First-principles data

tetragonal Fe5CoNi2 (space group No. 139), +1% (001) biaxial strain
functional: MEAM (force field)
energy relative to the unstrained structure: 1.224 meV/atom
mean in-plane stress σ∥ (positive = tensile): 1.584 GPa

monoclinic Rh5Ge (space group No. 12)
functional: PET-MAD-S 1.6 (machine-learned potential)
minimum optical phonon frequency ω_min at the Γ point (imaginary modes negative): 61.62 cm⁻¹

monoclinic C2H6Zn (space group No. 14), under 4 GPa pressure
functional: r²SCAN+D4
cell volume per atom: 7.5 Å^3/atom

orthorhombic WCuAl (space group No. 74)
functional: HSE06 hybrid DFT
DOS within ~0.2 eV of EF: 0.206 states/eV per atom

Ga2Al2NAs3 (space group P-4m2), on the lattice of In2Al2NAs3
functional: TM
calculated Eg: 0.26 eV

SrLaPt2P2 (space group P-3m1), +2% biaxial strain in the (0001) plane, other dimensions held
functional: MS-PBEl
DOS within ~0.2 eV of EF: 0.210 states/eV per atom
energy relative to the unstrained structure: 15.11 meV/atom
mean in-plane stress σ∥ (positive = tensile): 5.447 GPa

tetragonal HfTi3O8 (space group No. 89)
functional: DFT (PBEsol)
median energy of optical excitations: 5.934 eV

tetragonal SnGe2C4Si (space group No. 121)
functional: RPA@r²SCAN
configurational energy (I-4 ordering taken as zero): -13.77 meV/atom

rhombohedral TiHgS2 (space group No. 166)
functional: DFT (PBEsol)
DOS within ~0.2 eV of EF: 0.247 states/eV per atom
avg. Fermi velocity vF: 3.341 10⁵ m/s

hexagonal Al4SiC4, -2% strain applied along the [0001] axis
functional: SevenNet-l3i5 (machine-learned potential)
energy relative to the unstrained structure: 4.339 meV/atom
σ_uniaxial (tensile > 0): -5.991 GPa

trigonal Zn3STe2 (space group No. 156)
functional: HSE06 hybrid DFT
unit-cell parameter a: 4.176 Å
c-axis lattice parameter: 20.55 Å
density: 5.171 g/cm³
average nearest-neighbor distance: 2.501 Å
shortest S nearest-neighbour distance: 2.346 Å
d_max from S to its first coordination shell: 2.492 Å

orthorhombic Fe3CoPt2Ni2 (space group No. 47), -0.75% strain applied along the [100] axis
functional: DFT (PBEsol)
cell volume per atom: 12.0 Å^3/atom

tetragonal FeV2Si2 (space group No. 127)
functional: r2SCAN meta-GGA
cell volume per atom: 12.6 Å^3/atom

Cs2MnBr4 (space group I4/mmm)
functional: r²SCAN+rVV10
remark: not the ground state
cell volume per atom: 36.0 Å^3/atom
experiment: Cs2MnBr4 (Pnma): volume 38.27 Å³/atom (diffraction)

orthorhombic Ta3AgAu2Zn6 (space group No. 65)
functional: HSE06 hybrid DFT
bulk modulus K: 136 GPa

trigonal Gd2Pd6In (space group No. 164), -0.75% strain applied along the [0001] axis
functional: HSE06 hybrid DFT
spin polarization around the Fermi energy: 5.89 %
maximum local spin moment: 7.098 μ_B
energy relative to the unstrained structure: 0.243 meV/atom
σ_uniaxial (tensile > 0): -0.513 GPa